Computed values

HSE06@PBE run on monoclinic WMoS₂Se₂ [Cm], sheet, thickness of 2 layers finished: theoretical Eg = 1.69 eV [experiment: WMoS2Se2 (alloy, P63/mmc): optical gap = 1.74 eV (nanostructure, UV-Vis absorbance)]
DFT-r2SCAN run on trigonal HfSTe [P3m1] finished: theoretical Eg = 0.00 eV
DFT-r2SCAN run on rhombohedral ordered W₀.₇₅Mo₀.₂₅ [R-3m], (0001) slab, 5.5 Å thin film finished: theoretical Eg = 0.00 eV
DFT-PBEsol run on Pt2Mo-type VNi2 [Immm], (001) surface, 11.4 Å film finished: theoretical Eg = 0.00 eV
DFT (LDA) run on trigonal Ag₂F [P-3m1], (11-20) slab, 4.3 Å thin film finished: theoretical Eg = 0.00 eV [experiment: bulk Ag2F (hexagonal, P-3m1): band gap = 0 eV (a metal, no gap)]
vdW-DF-cx run on delafossite CuInO2 [R-3m], (11-20) surface, 5.0 Å film finished: theoretical Eg = 0.31 eV
WC run on orthorhombic VW₃ [Cmmm], (010) slab, 4.4 Å thin film finished: theoretical Eg = 0.00 eV
HSE06@PBE run on rutile-type SiO₂, (100) slab, 12.7 Å thin film finished: theoretical Eg = 6.55 eV [experiment: bulk SiO2 (P42/mnm): optical gap = 8.75 eV (single crystal, 290 K, optical absorption threshold)]